r2SCAN meta-GGA run on Ge3P4 (space group #215) finished: volume = 20.3 Å³ per atom
r2SCAN meta-GGA run on Zr4PbGe (space group Imma) finished: volume = 22.0 Å³ per atom
GGA-PBEsol run on K4InI5 (space group #87) finished: volume = 42.4 Å³ per atom
rev-vdW-DF2 run on Au3Cu (space group Pm-3m) finished: volume = 16.2 Å³ per atom [expt.: volume = 15.76 Å³/atom (diffraction)]
HSE06 hybrid DFT run on Cs2AgAuTiS4 (space group #21), under 2 GPa finished: volume = 26.5 Å³ per atom
HSE06 hybrid DFT run on CaMgZnWO6 (space group #146) finished: volume = 11.6 Å³ per atom
r2SCAN meta-GGA run on Hg2Mg3S2Te3 (space group #44) finished: volume = 29.7 Å³ per atom
r2SCAN meta-GGA run on In2CuGa3O6 (space group C2/m), +1.5% biaxial strain in the (001) plane finished: volume = 12.4 Å³ per atom
r2SCAN meta-GGA run on NbCu5 (space group #216), under 6 GPa finished: volume = 12.2 Å³ per atom
GGA-PBEsol run on Mg2TaN3 (space group #15) finished: volume = 12.2 Å³ per atom
PET-OMat-S (machine-learned potential) run on CdSe (space group #194) finished: volume = 24.1 Å³ per atom [expt.: CdSe (P63mc): volume = 28.05 Å³/atom (diffraction)]
r2SCAN meta-GGA run on YRu2GeSi (space group #107) finished: volume = 17.1 Å³ per atom
GGA-PBEsol run on LiI (space group #186) finished: volume = 31.8 Å³ per atom [expt.: LiI (Fm-3m): volume = 27.00 Å³/atom (diffraction)]
GGA-PBEsol run on Cu2In (space group #15), (010)-plane biaxial strain: -1.2% finished: volume = 14.4 Å³ per atom
HSE06 hybrid DFT run on Na4RaP2 (space group R-3m), -3% uniaxial strain along [1-100] finished: volume = 25.8 Å³ per atom
OFR2 run on B3As2Sb (space group #119), (001)-plane biaxial strain: -1% finished: volume = 14.9 Å³ per atom
HSE06+D3(BJ) run on In3GaSe4 (space group #160), +1.6% strain applied along the [11-20] axis finished: volume = 27.1 Å³ per atom
MS1 run on La3CuAl3Si2 (space group #189) finished: volume = 21.8 Å³ per atom
HISS run on Ni5PtB6 (space group #8) finished: volume = 9.0 Å³ per atom
DFT-LDA run on GeSeS (space group #10) finished: volume = 20.1 Å³ per atom
GGA-PBEsol run on PdRhIn2 (space group P4/mmm) finished: volume = 16.7 Å³ per atom
HSE06 hybrid DFT run on Mg3BeAs2O (space group #123) finished: volume = 18.7 Å³ per atom
r2SCAN+rVV10 run on PtInSi (space group F-43m) finished: volume = 19.0 Å³ per atom
r2SCAN meta-GGA run on Sr2BaBN3 (space group #123) finished: volume = 19.1 Å³ per atom
r2SCAN+rVV10 run on Al2Te3 (space group #166) finished: volume = 27.3 Å³ per atom
r2SCANh run on PbLa2TiO6 (space group R-3) finished: volume = 14.9 Å³ per atom
DFT-LDA run on SrIrGe3 (space group I4mm) finished: volume = 19.6 Å³ per atom
HSE06 hybrid DFT run on Ba2H2BrI (space group #99) finished: volume = 27.8 Å³ per atom
GGA-PBEsol run on Ir4NiSi2 (space group R-3m), +3% biaxial strain in the (0001) plane finished: volume = 14.0 Å³ per atom
MACE-MPA-0 (machine-learned potential) run on CaYTeSe (space group #8) finished: volume = 27.7 Å³ per atom
HSE06 hybrid DFT run on TaSi2C3 (space group #156) finished: volume = 11.6 Å³ per atom
r2SCAN+D3(BJ) run on GaAlN2 (space group #129), under 4 GPa finished: volume = 8.7 Å³ per atom